## InAl2PAs2 (space group I-4m2), -2% uniaxial strain along [110]
WC results
theoretical minimum direct band gap: 1.073 eV

## orthorhombic NiAsTe (space group Pmn2_1)
GGA-PBEsol results
compression modulus: 107 GPa

## cubic ordered RaZr0.5Ti0.5O3 (space group Fm-3m)
GGA-PBEsol results
Debye temperature derived from elastic moduli: 487.7 K

## monoclinic ordered Sn0.125Si0.875 (space group Cm)
r²SCAN results
frequency of the lowest Γ-point optical mode (negative values denote imaginary frequencies): 78.11 cm^-1

## Na2PbGeS4 (space group I-42m)
PET-OMat-S (machine-learned potential) results
volume per atom: 25.0 A^3/atom

## B2 ScAg (space group Pm-3m)
PET-OMAD-S (machine-learned potential) results
polycrystalline P-wave velocity: 4.421 km/s
isotropic aggregate VS: 2.213 km/s
Debye temperature derived from elastic moduli: 275.4 K

## tetragonal BaLaCuO4 (space group I4mm)
r²SCAN+D4 results
theoretical band gap Eg: 0.00 eV

## trigonal SrAg2Se2 (space group P-3m1)
HSE06 results
theoretical minimum direct band gap: 1.447 eV

## tetragonal barium dioxide
r²SCAN results
highest zone-center phonon frequency of the computed cell: 912.9 cm^-1

## VPd3 (space group Pm-3m), +1.5% uniaxial strain along [111]
HSE06 results
remark: not the ground state; doubtful
volume per atom: 15.1 A^3/atom
experiment: unstrained VPd3 (I4/mmm): volume = 14.34 Å³/atom (diffraction)

## L21 CrCo2Al, (001) plane strained biaxially by +1%
PBEsol+SOC results
net magnetization: 0.75 μ_B/atom
experiment: unstrained CrCo2Al (Fm-3m): saturation moment per atom = 0.325 μB (approximate value, sample possibly site-disordered)

## orthorhombic ordered Sc0.75Al0.25N (space group Cmmm), (001) plane strained biaxially by -1.5%
HSE06 results
theoretical minimum direct band gap: 1.190 eV

## hexagonal Ta3Ru2In3 (space group P-62m)
SCAN+rVV10 results
formation energy: -0.14 eV per atom

## tetragonal ordered Mg0.2Zn0.8Se (space group I-4)
r²SCAN results
theoretical band gap Eg: 2.14 eV

## orthorhombic CrB4 (chromium tetraboride) (space group Pnnm)
GGA-PBEsol results
formation energy: -0.35 eV per atom

## tetragonal TaCo3Zn2 (space group P4/mmm)
HSE06 results
remark: doubtful: the cell isn't fully relaxed
volume per atom: 14.0 A^3/atom

## ReMo3S4Se2Te2 (space group P3m1)
rVV10 results
formation energy: -0.48 eV per atom

## HfSnPtSe6 (space group R3), +1.2% biaxial strain in the (0001) plane
HSE06+D3(BJ) results
frequency of the lowest Γ-point optical mode (negative values denote imaginary frequencies): 32.61 cm^-1

## trigonal ordered Cd0.25Zn0.75S0.75Te0.25 (space group P3m1), pressure: 2 GPa
HSE06 results
remark: without LO-TO splitting
maximum zone-center phonon frequency (no LO-TO splitting): 344 cm^-1

## monoclinic Au5Sn (space group C2)
HSE06 results
remark: doubtful: it includes the strain energy of another functional's geometry
formation energy: -0.03 eV per atom
experiment: Au5Sn (ζ′, hcp, R32): formation enthalpy = -34.8 kJ/mol, or -0.0601 eV/atom

## V5Al (space group Cmmm), at 5 GPa
GGA-PBEsol results
density of states N(E) averaged over approximately EF ± 0.2 eV: 0.973 states/eV per atom

## tetragonal ZrCo2As2 (space group I4/mmm)
GGA-PBEsol results
net magnetization: 0.23 μ_B/atom

## monoclinic BaSrScNbO6 (space group Cm), (001) plane strained biaxially by +0.5%
GGA-PBEsol results
remark: without LO-TO splitting
maximum zone-center phonon frequency (no LO-TO splitting): 793 cm^-1

## triclinic ordered Ba2SnSe0.5S3.5 (space group P1)
PET-OMat-S (machine-learned potential) results
frequency of the lowest Γ-point optical mode (negative values denote imaginary frequencies): 47.63 cm^-1

## trigonal CrCdGaF6 (space group P312)
LDA+U results
remark: doubtful: it relaxed to a cell whose proportions differ from the given one's by over 8%; without LO-TO splitting
maximum zone-center phonon frequency (no LO-TO splitting): 505 cm^-1

## trigonal ordered Cd0.625Hg0.375S (space group P3m1), (0001) plane strained biaxially by -2%
PET-MAD-S 1.6+D3(BJ) (machine-learned potential) results
volume per atom: 24.8 A^3/atom

## Hf4RhZn (space group P4/mmm)
LDA results
density of states N(E) averaged over approximately EF ± 0.4 eV: 0.666 states/eV per atom

## cubic LaCu4Pd (space group F-43m), in the LaPt4Pd lattice
HISS results
theoretical band gap Eg: 0.00 eV

## BaSrSbI (space group R3m)
PET-OMat-S (machine-learned potential) results
remark: without LO-TO splitting
maximum zone-center phonon frequency (no LO-TO splitting): 119 cm^-1

## monoclinic RbNaZnS2 (space group C2/c), +5.4% shear, axes [010] and [100]
r²SCAN results
remark: without LO-TO splitting
maximum zone-center phonon frequency (no LO-TO splitting): 333 cm^-1

## GeGa2O4 (space group Ama2), +2% biaxial strain in the (010) plane
r²SCAN results
lattice constant a: 8.450 Å
b: 9.625 Å
lattice parameter c: 5.179 Å
crystal density: 4.353 g/cm^3
mean nearest-neighbour distance: 1.842 Å
shortest Ga–neighbor distance in the first coordination shell: 1.781 Å

## Mg3PtAl3Si2 (space group P-62m)
PET-OMat-S (machine-learned potential) results
G_VRH: 40.84 GPa
E_Hill: 105.2 GPa
elastic modulus C11: 138.3 GPa
elastic modulus C12: 54.29 GPa
elastic modulus C13: 57.14 GPa
elastic modulus C33: 130.4 GPa